{"compound": "Na3TlAg2O6", "space_group": "C2/m", "method": "r²SCAN+rVV10", "formation energy [eV/atom]": -0.93}
{"compound": "FeSnO2F2", "space_group": "Pmn21", "method": "r²SCAN+U", "formation energy [eV/atom]": -2.23}
{"compound": "GdLu2ScAl4", "space_group": "P4/mmm", "method": "r²SCAN", "net magnetic moment [μB/atom]": 0.90}
{"compound": "hexagonal Gd2O3", "space_group": "P-3m1", "method": "HSE", "volume [Å³/atom]": 14.2, "experiment": "Gd2O3 (Ia-3): volume 15.70 Å³/atom (diffraction)"}